Simulation summary

ZrYAsSe in #160 by DFT-r2SCAN -> shear modulus 46 GPa, modulus of elasticity 119 GPa
GdB6 in Pm-3m by DFT-r2SCAN -> shear modulus 102.2 GPa, modulus of elasticity 258 GPa [observed: Young's modulus 209 GPa (polycrystal, 96.7% dense)]
PtGdAs in #186 by DFT-r2SCAN -> shear modulus 45 GPa, modulus of elasticity 119 GPa
BiAu2KP2 in #15 by r²SCAN+rVV10 -> shear modulus 15 GPa, modulus of elasticity 42 GPa
Au2Ti in #71 by DFT-r2SCAN -> shear modulus 49 GPa, modulus of elasticity 135 GPa
NaSi2B12O5 in #12 by r²SCAN+rVV10 -> shear modulus 60.3 GPa, modulus of elasticity 158 GPa
VHgO3 in #12 by DFT-r2SCAN -> shear modulus 24 GPa, modulus of elasticity 62 GPa
PdNa2P in #160 by DFT-r2SCAN -> shear modulus 23 GPa, modulus of elasticity 58 GPa
SnBaTl4Te4 in #10 by r²SCAN+rVV10 -> shear modulus 15 GPa, modulus of elasticity 38 GPa
TiMgF6 in #225 by DFT-PBE -> shear modulus 39 GPa, modulus of elasticity 100 GPa
AuLi5As2 in #194 by DFT-r2SCAN -> shear modulus 19 GPa, modulus of elasticity 49 GPa
CsAgCu2Te2 in P-1 by r²SCAN+rVV10 -> shear modulus 15 GPa, modulus of elasticity 39 GPa
BaPbTi2O6 in Pmm2 by DFT-r2SCAN -> shear modulus 60 GPa, modulus of elasticity 147 GPa
In3Lu2 in #83 by DFT-r2SCAN -> shear modulus 38 GPa, modulus of elasticity 94 GPa
V3AsN in #63, spin-paired calculation by DFT-r2SCAN -> shear modulus 84 GPa, modulus of elasticity 222 GPa
Hf5Te4 in #87 by DFT-r2SCAN -> shear modulus 37 GPa, modulus of elasticity 98 GPa
Al2NiGd in #63 by DFT-r2SCAN -> shear modulus 53 GPa, modulus of elasticity 134 GPa
CdTlI2Cl in #63, spin-paired calculation by DFT-r2SCAN -> shear modulus 10 GPa, modulus of elasticity 26 GPa
Lu7P3S6 in #162, spin-paired calculation by DFT-r2SCAN -> shear modulus 49 GPa, modulus of elasticity 117 GPa
Ga3CuPd2Zr3 in #189 by DFT-r2SCAN -> shear modulus 45.3 GPa, modulus of elasticity 123 GPa
IrBaSbF in #129 by DFT-r2SCAN -> shear modulus 37 GPa, modulus of elasticity 95 GPa
ScAl2Si in P4/nmm by DFT-PBE -> shear modulus 68 GPa, modulus of elasticity 163 GPa
WPb2BaO6 in #11 by DFT-r2SCAN -> shear modulus 14.5 GPa, modulus of elasticity 36 GPa
ZnRhZrLu in #129 by DFT-r2SCAN -> shear modulus 31 GPa, modulus of elasticity 85 GPa
Fe3As2P4 in #58 by DFT-r2SCAN -> shear modulus 152 GPa, modulus of elasticity 354 GPa
Ni9Mg2Y in #166 by DFT-r2SCAN -> shear modulus 72 GPa, modulus of elasticity 186 GPa
CuO in P6222 by DFT-PBE -> shear modulus 33 GPa, modulus of elasticity 94 GPa [observed: CuO (C2/c): shear modulus 47 GPa (polycrystal, measured elastic data extrapolated to full density), Young's modulus 125 GPa (polycrystal, measured elastic data extrapolated to full density)]
Be4Ir3NiLa in #123 by DFT-r2SCAN -> shear modulus 63 GPa, modulus of elasticity 168 GPa
Ba2OsMoO6 in Fm-3m by r²SCAN+U -> shear modulus 95 GPa, modulus of elasticity 240 GPa
Ni2BaSb2 in #129 by DFT-r2SCAN -> shear modulus 31 GPa, modulus of elasticity 82 GPa
Mn2GdB6 in #71 by DFT-r2SCAN -> shear modulus 180 GPa, modulus of elasticity 416 GPa
ZnCoGe in #44 by DFT-r2SCAN -> shear modulus 64 GPa, modulus of elasticity 165 GPa